Ge substituting for B in BaBF5 in Pmn21 (1 in 4) was studied in HSE06, where its unit-cell edge length a equals 5.015 angstrom, its cell length b equals 8.993 angstrom, its lattice parameter c equals 4.553 angstrom, its average bond length at the dopant site (4 nearest neighbors) equals 1.812 angstrom and its per-atom volume change ΔV/V_0 equals 5.054 %.
Ba₂CaMg₃ in P4/mmm, #123 was studied in PBEsol, where its unit-cell edge length a equals 4.138 angstrom and its lattice parameter c equals 12.63 angstrom.
Within r²SCAN, Au substituting for Zn (site 2 of 5) in Ca2NiZn7 in C222 (1 in 21) is found to have a unit-cell edge length a of 5.741 angstrom, a cell length b of 5.791 angstrom, a lattice parameter c of 10.80 angstrom, an average bond length at the dopant site (4 nearest neighbors) of 2.596 angstrom and a per-atom volume change ΔV/V_0 of 0.621 %.
Within r²SCAN, KHgSe in C2/m is found to have a unit-cell edge length a of 11.37 angstrom, a cell length b of 4.472 angstrom, a lattice parameter c of 7.454 angstrom, a theoretical density of 5.681 g cm⁻³, a mean nearest-neighbour (NN) spacing of 2.943 angstrom and a conventional unit cell angle β of 100.5 °.
Within rVV10, a Si_In center (site 3 of 8) in ordered In₂S₁.₅Se₁.₅ in Pm, #6 (1 in 16) is found to have a unit-cell edge length a of 9.936 angstrom, a cell length b of 3.937 angstrom, a lattice parameter c of 13.60 angstrom, an average bond length at the dopant site (6 nearest neighbors) of 2.495 angstrom and a per-atom volume change ΔV/V_0 of -0.041 %.
TiSn₃NbS₁₀ in P3m1, #156 was studied in r2SCAN+D3(BJ), where its unit-cell edge length a equals 3.559 angstrom and its lattice parameter c equals 29.45 angstrom.
Within r²SCAN, Y substituting for Sn in L12 Pd3Sn in Pm-3m (1 in 8) is found to have a unit-cell edge length a of 4.015 angstrom, an average bond length at the dopant site (12 nearest neighbors) of 2.876 angstrom and a per-atom volume change ΔV/V_0 of 0.918 %.
In experiments on CsPrCdTe3 (Cmcm), a = 4.594, b = 16.77, c = 12.023 Å (293 K, diffraction, on the paper's own axes) and the density is 5.515 g/cm³ (orthorhombic, calculated from X-ray cell). CsPrCdTe₃ in Cmcm, #63 was studied in PBEsol, where its unit-cell edge length a equals 4.557 angstrom, its cell length b equals 16.73 angstrom, its lattice parameter c equals 11.84 angstrom, its theoretical density equals 5.659 g cm⁻³, its mean nearest-neighbour (NN) spacing equals 3.030 angstrom and its mean Te NN distance equals 2.812 angstrom.
Within r²SCAN, ordered Cu₂Te₀.₅Se₂.₅ in Pmmn, #59 is found to have a unit-cell edge length a of 7.719 angstrom, a cell length b of 8.278 angstrom and a lattice parameter c of 6.562 angstrom.
Within r²SCAN, SrLaCuTe₃ in Cmcm, #63 is found to have a unit-cell edge length a of 4.455 angstrom, a cell length b of 14.56 angstrom and a lattice parameter c of 11.96 angstrom.
Y4AgIn in P4/mmm was studied in r²SCAN, where its unit-cell edge length a equals 3.585 angstrom and its lattice parameter c equals 13.17 angstrom.
A Cu_Pb center in PbCd₃SSe₃ in Pmm2, #25 (1 in 4) was studied in r²SCAN, where its unit-cell edge length a equals 4.313 angstrom, its cell length b equals 8.767 angstrom, its lattice parameter c equals 6.117 angstrom, its average bond length at the dopant site (4 nearest neighbors) equals 2.428 angstrom and its per-atom volume change ΔV/V_0 equals -4.542 %.
Within r²SCAN, Ir substituting for Pt (next to 8 Cu and 4 Mo) in Mo3Pt2Cu3 in P-4m2 (1 in 8) is found to have a unit-cell edge length a of 3.878 angstrom, a lattice parameter c of 7.471 angstrom, an average bond length at the dopant site (12 nearest neighbors) of 2.691 angstrom and a per-atom volume change ΔV/V_0 of -0.260 %.
Within r²SCAN, a Ni_Co center in TiCoSi in P6̄2m, #189 (1 in 9) is found to have a unit-cell edge length a of 5.982 angstrom, a lattice parameter c of 3.700 angstrom, an average bond length at the dopant site (12 nearest neighbors) of 2.629 angstrom and a per-atom volume change ΔV/V_0 of 0.190 %.
Within r²SCAN, CaIrAl₄Si₂ in P4/mmm, #123 is found to have a unit-cell edge length a of 4.143 angstrom and a lattice parameter c of 8.368 angstrom.
Within r²SCAN, an In_Sn center (site 1 of 4) in ordered Sn₀.₄Si₀.₆ in Cm, #8 (1 in 12) is found to have a unit-cell edge length a of 13.90 angstrom, a cell length b of 4.082 angstrom, a lattice parameter c of 10.27 angstrom, an average bond length at the dopant site (4 nearest neighbors) of 2.585 angstrom and a per-atom volume change ΔV/V_0 of -0.191 %.
Ba₂Cu₃BiO₆ in P4/mmm, #123 was studied in r²SCAN, where its unit-cell edge length a equals 3.880 angstrom, its lattice parameter c equals 12.06 angstrom, its theoretical density equals 7.045 g cm⁻³, its mean nearest-neighbour (NN) spacing equals 2.094 angstrom and its minimum nearest-neighbour distance equals 1.790 angstrom.
A Sb_S center (site 2 of 3) in ordered GeS₀.₃₇₅Se₀.₆₂₅ in Pm, #6 (1 in 6) was studied in r2SCAN+rVV10, where its unit-cell edge length a equals 4.386 angstrom, its cell length b equals 3.782 angstrom, its lattice parameter c equals 22.20 angstrom, its average bond length at the dopant site (3 nearest neighbors) equals 2.859 angstrom and its per-atom volume change ΔV/V_0 equals 1.502 %.
Within r²SCAN, a S_O center in Hf₃ZrO in Pm3̄m, #221 (1 in 8) is found to have a unit-cell edge length a of 4.547 angstrom, an average bond length at the dopant site (6 nearest neighbors) of 2.418 angstrom and a per-atom volume change ΔV/V_0 of 2.579 %.
A Pb_Al center in D0c Pt₃Al (1 in 8) was studied in r²SCAN, where its unit-cell edge length a equals 5.524 angstrom, its lattice parameter c equals 7.893 angstrom, its average bond length at the dopant site (12 nearest neighbors) equals 2.860 angstrom and its per-atom volume change ΔV/V_0 equals 2.038 %.
VCoNi₃Si₇ in Amm2, #38 was studied in r²SCAN, where its unit-cell edge length a equals 3.770 angstrom, its cell length b equals 7.623 angstrom and its lattice parameter c equals 10.79 angstrom.
Within r²SCAN, K substituting for Sr (12-fold site) in Sr2Mg5Si3 in Cmm2 (1 in 6) is found to have a unit-cell edge length a of 6.373 angstrom, a cell length b of 6.384 angstrom, a lattice parameter c of 11.90 angstrom, an average bond length at the dopant site (12 nearest neighbors) of 3.511 angstrom and a per-atom volume change ΔV/V_0 of 0.695 %.
Within r²SCAN, MgCdSn₂As₄ in I4̄, #82 is found to have a unit-cell edge length a of 6.117 angstrom and a lattice parameter c of 11.96 angstrom.
A Ga_In center (next to 4 P) in In₃Al₃P₅Sb in Pm, #6 (1 in 6) was studied in r²SCAN, where its unit-cell edge length a equals 5.707 angstrom, its cell length b equals 4.055 angstrom, its lattice parameter c equals 12.30 angstrom, its average bond length at the dopant site (4 nearest neighbors) equals 2.409 angstrom and its per-atom volume change ΔV/V_0 equals -1.956 %.
Within r²SCAN, a Se_O center (next to 1 Ga and 1 Ta) in Ca₃Ga₃Si₂TaO₁₄ in P321, #150 (1 in 28) is found to have a unit-cell edge length a of 8.198 angstrom, a lattice parameter c of 5.057 angstrom, an average bond length at the dopant site (2 nearest neighbors) of 2.454 angstrom and a per-atom volume change ΔV/V_0 of 4.575 %.
A Cl_C center in β-SiC (1 in 27) was studied in r²SCAN, where its unit-cell edge length a equals 4.385 angstrom, its average bond length at the dopant site (4 nearest neighbors) equals 2.344 angstrom and its per-atom volume change ΔV/V_0 equals 1.975 %.
Within r²SCAN, a Si_Ga center (12-fold site) in ScPt₂Ga₇ in Fmmm, #69 (1 in 21) is found to have a unit-cell edge length a of 5.924 angstrom, a cell length b of 5.927 angstrom, a lattice parameter c of 19.62 angstrom, an average bond length at the dopant site (12 nearest neighbors) of 2.900 angstrom and a per-atom volume change ΔV/V_0 of -0.279 %.
Within r²SCAN, a Cr_Ni center in Ba₃NiO₄ in R3̄c, #167 (1 in 4) is found to have a unit-cell edge length a of 7.833 angstrom, a lattice parameter c of 16.79 angstrom, an average bond length at the dopant site (3 nearest neighbors) of 1.772 angstrom and a per-atom volume change ΔV/V_0 of 0.868 %.
HfFe4Ge2 in P42/mnm was studied in r²SCAN, where its unit-cell edge length a equals 7.001 angstrom and its lattice parameter c equals 3.992 angstrom.
Ti₁₅WSn₄C₈P₄ in P3m1, #156 was studied in r²SCAN, where its unit-cell edge length a equals 6.352 angstrom and its lattice parameter c equals 12.53 angstrom.
Within r²SCAN, a Bi_Sb center in La₃Mn₂Sb₃O₁₄ in R3̄m, #166 (1 in 6) is found to have a unit-cell edge length a of 7.533 angstrom, a lattice parameter c of 17.95 angstrom, an average bond length at the dopant site (6 nearest neighbors) of 2.376 angstrom and a per-atom volume change ΔV/V_0 of -0.262 %.
Sr₂CaTaO₆ in P2₁/c, #14 was studied in r²SCAN, where its unit-cell edge length a equals 5.809 angstrom, its cell length b equals 5.966 angstrom and its lattice parameter c equals 10.10 angstrom.